First-principles data

Within PET-OMat-S (machine-learned potential), TiMoCN (No. 160) is found to have a volume of 10.1 Å³ per atom.
Within rSCAN, ZnGePAs (No. 160) (+2% biaxial strain in the (0001) plane) is found to have a density of states within about 0.2 eV of the Fermi level of 0.193 states/eV per atom and a mean Fermi velocity of 3.981 10⁵ m/s.
GaAlN2 (Pm) (-0.75% biaxial strain in the (100) plane) was studied in PBEsol, where its volume equals 8.8 Å³ per atom.
ordered MoReS3.5Se0.5 (No. 156) (+4.5% biaxial strain in the (0001) plane) was studied in PBE+D3(BJ), where its lattice constant a equals 3.287 Å, its lattice constant c equals 23.59 Å, its density equals 6.527 g/cm³, its mean distance to the nearest neighbour equals 2.423 Å, its shortest distance from Se to its first shell of neighbours equals 2.551 Å and its longest distance from Se to its first shell of neighbours equals 2.551 Å.
Within PET-OMat-S (machine-learned potential), YScIn2N4 (No. 69) (-1.5% uniaxial strain along [010]) is found to have an energy relative to the unstrained cell of 1.881 meV/atom and a uniaxial stress, positive in tension of -3.092 GPa.
AlN (No. 194) (started as P63/mmc) was studied in MACE-MPA-0 (machine-learned potential), where its energy of formation equals -0.78 eV per atom. As measured, AlN (P63mc) has a formation enthalpy of -311.1 kJ/mol (high-temperature oxide melt drop solution calorimetry).
ordered Zr0.5Ti0.5O2 (No. 141) (+1.5% biaxial strain in the (100) plane) was studied in rigid-ion Morse (force field), where its energy relative to the unstrained cell equals 3.218 meV/atom and its mean in-plane stress, positive in tension equals 2.173 GPa.
Na3NbO8 (No. 121) (+2% biaxial strain in the (001) plane, other dimensions held) was studied in PET-OMAD-S (machine-learned potential), where its energy relative to the unstrained cell equals 4.052 meV/atom and its mean in-plane stress, positive in tension equals 2.459 GPa.
Within LDA, WReSe4 (No. 187) is found to have a density of states within about 0.2 eV of the Fermi level of 0.624 states/eV per atom.
Within r2SCAN, RhCu (Cm) (remark: doubtful: it includes the strain energy of another functional's geometry) is found to have an energy of formation of 0.06 eV per atom.
cubic perovskite PbTiO3 was studied in PBE+U, where its volume equals 12.7 Å³ per atom. When PbTiO3 (P4mm) is measured, the volume is 12.66 Å³/atom (90 K, diffraction).
Within PBE+D3(BJ), ordered Mo0.75W0.25S2 (No. 25) (+0.8% biaxial strain in the (010) plane) is found to have a computed smallest direct gap of 1.458 eV.
Within GFN1-xTB (tight binding), ordered Hf0.25Ti0.75O2 (No. 21) (remark: doubtful) is found to have a hole mass (harmonic mean over directions) of 3.730 m_e.
Li2AgF3 (No. 193) was studied in HSE06@PBE, where its computed smallest direct gap equals 3.486 eV.
Within r2SCAN, orthorhombic ZnGeN2 (Pna21) is found to have a density of 6.074 g/cm³, a mean distance to the nearest neighbour of 1.898 Å, a lattice constant a of 5.447 Å, a lattice constant b of 6.425 Å, a lattice constant c of 5.188 Å and a shortest distance from Zn to another atom of 2.026 Å. In the lab, ZnGeN2 (Pna21) shows a = 5.467, b = 6.446, c = 5.191 Å (powder XRD, on the paper's own axes).
Within PBEsol, wurtzite InP is found to have a lattice constant a of 4.145 Å, a lattice constant c of 6.803 Å, a density of 4.782 g/cm³ and a mean distance to the nearest neighbour of 2.541 Å. Experiment gives InP (P63mc) a = 4.142, c = 6.801 Å (nanostructure, X-ray diffraction). Experiment gives InP (cubic, F-43m) a density of 4.81 g/cm³ (300 K).
Within LAK, ZrTiWSi6 (P2) is found to have a volume of 14.7 Å³ per atom.
Within PBE+D3(BJ), ZrPtS4 (No. 10) is found to have a volume of 19.7 Å³ per atom.
cubic TiO2 (No. 225) was studied in r2SCAN, where its volume equals 9.2 Å³ per atom. When TiO2 (P42/mnm) is measured, the volume is 10.39 Å³/atom (diffraction).
Within r2SCAN, Ag2InSn (No. 65) (+2% biaxial strain in the (010) plane) (remark: doubtful) is found to have a density of states within about 0.2 eV of the Fermi level of 0.307 states/eV per atom.
galena (PbS) was studied in r2SCAN+rVV10, where its computed band gap equals 0.59 eV. In the lab, it shows a band gap of 0.41 eV (direct).
TiAl (No. 187) was studied in SCAN, where its density of states within about 0.2 eV of the Fermi level equals 0.856 states/eV per atom, its mean Fermi velocity equals 3.688 10⁵ m/s, its spin polarisation near the Fermi level equals -30.15 % and its largest spin moment on one atom equals 0.320 μB.
AuBiPI (No. 160) was studied in PBEsol+D3, where its density of states within about 0.2 eV of the Fermi level equals 0.138 states/eV per atom.
Within PBE+D3(BJ), MgSnN2 (No. 160) (remark: doubtful: it includes the strain energy of another functional's geometry) is found to have an energy of formation of -0.32 eV per atom.
AlB3N3Sb (P3m1) was studied in r2SCAN+rVV10, where its density of states within about 0.2 eV of the Fermi level equals 0.107 states/eV per atom.
Within PBE, Li2RhPtGa4 (No. 166) (-1% biaxial strain in the (0001) plane) is found to have a lattice constant a of 4.297 Å, a lattice constant c of 21.49 Å, a density of 8.563 g/cm³, a mean distance to the nearest neighbour of 2.624 Å, a shortest distance from Rh to its first shell of neighbours of 2.624 Å and a longest distance from Rh to its first shell of neighbours of 2.634 Å.
Within WC, Ca2AuN (No. 225) (at 5 GPa) (remark: doubtful: the gap is so narrow that the bands may be inverted) is found to have a mean electron mass of 0.13 electron masses.
Within HSE06, a sheet of PbSe is found to have a computed smallest direct gap of 2.664 eV.
Within PBEsol, Zn2PbBi (No. 6) is found to have a lowest optical phonon at the zone centre (negative if imaginary) of 52.92 cm⁻¹.
TaNbCN (P3m1) was studied in PET-OMAD-S (machine-learned potential) (remark: without LO-TO splitting), where its top optical phonon equals 688 cm⁻¹.
ilmenite-type ZnTiO3 was studied in mBJ, where its hole mass (harmonic mean over directions) equals 1.761 m_e.
Mn2AuGe (No. 123) was studied in PBE, where its density equals 10.05 g/cm³, its mean distance to the nearest neighbour equals 2.716 Å, its lattice constant a equals 3.244 Å, its lattice constant c equals 5.957 Å and its mean distance from the Ge site to its 10 nearest neighbours equals 2.754 Å.